Calculated properties

When Ba2Pd3Ga (Pmm2) is calculated with DFT (r2SCAN), the lowest zone-center optical phonon frequency (negative if imaginary) is 50.36 cm-1. We ran DFT (r2SCAN) on monoclinic Sr₂CuPbTe₄ (P2/m) (remark: without LO-TO splitting) and found that its highest-frequency Γ mode without LO–TO splitting is 160 cm-1. We ran r2SCAN+rVV10 on SnPbGe2Te6 (P312) (-1% biaxial strain in the (0001) plane) and found that its mean density of states in a window of roughly ±0.2 eV centred on EF is 0.288 states/eV per atom, its strain energy Es is 1.580 meV atom⁻¹ and its ⟨σ∥⟩ (tension positive) is -0.768 GPa. When double antiperovskite Na₆OSI₂ is calculated with MACE-MPA-0 (machine-learned potential), the longitudinal wave velocity of the polycrystalline aggregate is 3.809 km s⁻¹, the polycrystalline transverse sound velocity is 2.272 km s⁻¹ and the Debye temperature from elastic constants is 256.4 K. When hexagonal LiCdAs (P6₃mc) is calculated with DFT (r2SCAN) (remark: doubtful: the gap is so narrow that the bands may be inverted), the CBM effective mass is 0.03 m₀. When tetragonal ordered Cs₁.₅Rb₀.₅Se (P-4m2) is calculated with AK13, the CBM effective mass is 1.03 m₀. In the lab, MgGeO3 (Pbca) shows an optical gap of 5.68 eV (polycrystal, 295 K, diffuse reflectance). When ilmenite-type MgGeO₃ (R-3) is calculated with DD-RSH-CAM, the computed Eg (direct) is 7.971 eV. We ran hybrid DFT (HSE06) on Au3Ag2 (C2/m) (-2.4% biaxial strain in the (001) plane) and found that its mean density of states in a window of roughly ±0.2 eV centred on EF is 0.221 states/eV per atom and its ⟨σ∥⟩ (tension positive) is -3.872 GPa.